{"formula": "o-hafnia", "sg": "Pca2_1", "case": "-1.6% uniaxial strain along [010]", "xc": "PBEsol", "longest distance from O to its first shell of neighbours [Å]": 2.218, "mean transverse strain [%]": 0.455}
{"formula": "Ga2AlSb3", "sg": "P6_3mc", "xc": "PBE", "formation energy [eV/atom]": -0.15}
{"formula": "fluorite-type CuAl2", "sg": "Fm-3m", "xc": "PBE", "density of states within about 0.2 eV of the Fermi level [states/eV per atom]": 0.283, "mean Fermi velocity [10⁵ m/s]": 11.37, "shear modulus (Hill average) [GPa]": 54.14, "Young's modulus (Hill average) [GPa]": 136.9, "elastic constant C11 [GPa]": 155.9, "elastic constant C12 [GPa]": 67.05, "lab value": "CuAl2 (I4/mcm): shear modulus = 41.4 GPa (4.2 K, ultrasonic pulse-echo); CuAl2 (theta phase, I4/mcm): Young's modulus = 109.9 GPa (4.2 K, pulse-echo-overlap ultrasound)"}
{"formula": "yttrium orthoaluminate (YAlO3)", "sg": "R-3c", "xc": "PBE", "density [g/cm³]": 5.250, "mean distance to the nearest neighbour [Å]": 1.976, "lattice constant a [Å]": 5.306, "lattice constant c [Å]": 12.76, "shortest distance from Al to another atom [Å]": 1.908, "lab value": "YAlO3 (orthorhombic, Pnma): density = 5.35 g/cm³ (single crystal, undoped)"}
{"formula": "ordered Zn0.25Cd0.75O", "sg": "P-43m", "case": "+1% biaxial strain in the (111) plane", "xc": "PET-OMat-S (machine-learned potential)", "volume [Å³/atom]": 15.9}
{"formula": "Sn4Ge3C3", "sg": "Imm2", "xc": "revTPSS", "density of states within about 0.2 eV of the Fermi level [states/eV per atom]": 0.242}
{"formula": "ordered Al0.5Ga0.5N", "sg": "P3m1", "case": "-1.5% uniaxial strain along [1-100]", "xc": "WC", "hole mass (harmonic mean over directions) [m_e]": 0.581}
{"formula": "ZnIn2Te4", "sg": "I-4", "case": "-0.5% biaxial strain in the (001) plane", "xc": "HSE06@PBE", "theoretical smallest direct gap [eV]": 1.650, "lab value": "unstrained ZnIn2Te4 (I-4): smallest direct gap = 1.87 eV (reflectivity)"}
{"formula": "Mo2CoS4", "sg": "C2/m", "case": "+1% biaxial strain in the (010) plane", "xc": "PET-OMat-S (machine-learned potential)", "volume [Å³/atom]": 15.5, "lab value": "unstrained Mo2CoS4 (C2/m): volume = 15.82 Å³/atom (diffraction)"}
{"formula": "Ruddlesden-Popper strontium orthotitanate", "sg": "I4/mmm", "xc": "rigid-ion Morse (force field)", "volume [Å³/atom]": 13.8, "lab value": "volume = 13.58 Å³/atom (diffraction)"}
{"formula": "In2GaAs3", "sg": "P3m1", "xc": "PW91", "remark": "doubtful: it includes the strain energy of another functional's geometry", "formation energy [eV/atom]": -0.26}
{"formula": "K2NiF4-type potassium tetrafluoromanganate(II)", "case": "+1% biaxial strain in the (001) plane", "xc": "r2SCAN", "magnetic moment [μB/atom]": 0.00}